We ran HSE06 on ZnK2Cl4 in I4/mmm, No. 139 and found that its average volume per atom is 27.3 Å³ per atom. Measurements on ZnK2Cl4 (Pna21) find a volume of 29.54 Å³/atom (diffraction).

We ran r2SCAN on Zn3BeS4 in R3m, No. 160 and found that its εs is 8.4.

When AlHgSI in P3m1, No. 156 is calculated with vdW-DF3-opt2, the average volume per atom is 29.4 Å³ per atom.

When InGa2P2As in Imm2 is calculated with PBE0+SOC, the calculated VBM–CBM gap is 2.09 eV.